First-principles data

formula, symmetry, system, expt., theory, remark, result
MnCdTe2, P-3m1, -, -, DFT-PBE, -, density of states within about 0.2 eV of the Fermi level 0.307 states/eV per atom; mean Fermi velocity 3.630 10⁵ m/s; spin polarisation near the Fermi level 12.21 %; largest spin moment on one atom 4.207 μB
FeB-type HfSi, Pnma, "(001) surface, 15.6 Å film", -, WC, -, density of states within about 0.2 eV of the Fermi level 0.540 states/eV per atom
ordered Co2Si0.5Ge0.5, P21/m, "(010) face, film 5.6 angstroms in thickness", -, DFT (LDA), -, density of states within about 0.2 eV of the Fermi level 1.323 states/eV per atom; spin polarisation near the Fermi level -54.37 %; largest spin moment on one atom 1.561 μB
Ga2NbSc, P4/mmm, -, -, DFT-PBE, -, density of states within about 0.2 eV of the Fermi level 0.676 states/eV per atom; mean Fermi velocity 2.977 10⁵ m/s
rock-salt YBi, Fm-3m, "(001) surface, 18.7 Å film", -, DFT-PBE, -, density of states within about 0.2 eV of the Fermi level 0.130 states/eV per atom
NbPSe, Immm, "(001) face, film 18.6 angstroms in thickness", -, DFT-PBE, -, density of states within about 0.2 eV of the Fermi level 0.505 states/eV per atom
ordered NiSe0.5Te0.5, P4mm, "nanosheet, 3-layer-thick film", -, PBE+D3(BJ), -, density of states within about 0.2 eV of the Fermi level 1.036 states/eV per atom
NbTa2C3, Immm, "(001) face, film 4.8 angstroms in thickness", -, RPBE, -, density of states within about 0.2 eV of the Fermi level 0.630 states/eV per atom
FeMnTe2, P-3m1, "(10-10) face, film 10.8 angstroms in thickness", -, DFT (LDA), -, density of states within about 0.2 eV of the Fermi level 1.014 states/eV per atom; spin polarisation near the Fermi level -30.08 %; largest spin moment on one atom 3.835 μB
β-iron monoboride, -, "(001) face, film 4.0 angstroms in thickness", -, DFT (LDA), -, density of states within about 0.2 eV of the Fermi level 0.536 states/eV per atom; spin polarisation near the Fermi level -38.32 %; largest spin moment on one atom 2.249 μB
FeCo, Cmmm, "(010) face, film 4.0 angstroms in thickness", -, PW91, -, density of states within about 0.2 eV of the Fermi level 0.929 states/eV per atom; spin polarisation near the Fermi level -62.32 %; largest spin moment on one atom 2.720 μB
PtRu, P-6m2, "(11-20) face, film 6.8 angstroms in thickness", -, DFT-PBEsol, -, density of states within about 0.2 eV of the Fermi level 1.499 states/eV per atom
manganese monoarsenide, Pnma, -, "MnAs (P63/mmc): ordered moment 3.3 μB (for Mn, at 4 K, by neutron diffraction)", DFT-PBE, -, density of states within about 0.2 eV of the Fermi level 0.555 states/eV per atom; spin polarisation near the Fermi level -40.64 %; largest spin moment on one atom 1.737 μB
NbTa3TiC5, Imm2, "(010) face, film 8.9 angstroms in thickness", -, DFT-PBE, doubtful, density of states within about 0.2 eV of the Fermi level 0.292 states/eV per atom
Pt2Si3, P63/mmc, "(0001) face, film 6.1 angstroms in thickness", -, DFT-PBEsol, doubtful, density of states within about 0.2 eV of the Fermi level 0.359 states/eV per atom
NiMnTe2, P-3m1, -, -, DFT-PBE, -, density of states within about 0.2 eV of the Fermi level 0.532 states/eV per atom; mean Fermi velocity 4.511 10⁵ m/s; spin polarisation near the Fermi level 28.37 %; largest spin moment on one atom 3.605 μB
ordered Mg0.5Zn0.5O, -, "(001)-oriented film, ca. 11 Å thick, outermost zinc exchanged for manganese", -, DFT-PBE, -, density of states within about 0.2 eV of the Fermi level 0.043 states/eV per atom; spin polarisation near the Fermi level 60.31 %; largest spin moment on one atom 4.788 μB
BiLa4Sb, I4mm, "(100) face, film 4.7 angstroms in thickness", -, DFT-PBE, -, density of states within about 0.2 eV of the Fermi level 2.043 states/eV per atom
δ′-niobium(III) nitride, -, "(11-20) face, film 8.9 angstroms in thickness", -, LDA (VWN), -, density of states within about 0.2 eV of the Fermi level 0.420 states/eV per atom
W2V, -, "(001)-oriented film, approx. thickness: 13 Å, orientation: {110} (parent cubic basis), substitution: Mo for outermost W", -, DFT-PBEsol, -, density of states within about 0.2 eV of the Fermi level 0.707 states/eV per atom
BiY2O2, I4/mmm, "(101) face, film 11.1 angstroms in thickness", -, DFT (LDA), doubtful, density of states within about 0.2 eV of the Fermi level 0.098 states/eV per atom
Al2CoRu, P21, -, -, DFT (LDA), -, density of states within about 0.2 eV of the Fermi level 0.788 states/eV per atom
ordered Hf0.5Ti0.5Si2, C2/m, "(001) face, film 19.2 angstroms in thickness", -, DFT (LDA), -, density of states within about 0.2 eV of the Fermi level 0.283 states/eV per atom
Al, -, "(0001) film, about 12 Å thick", -, DFT-PBE, doubtful, density of states within about 0.2 eV of the Fermi level 0.438 states/eV per atom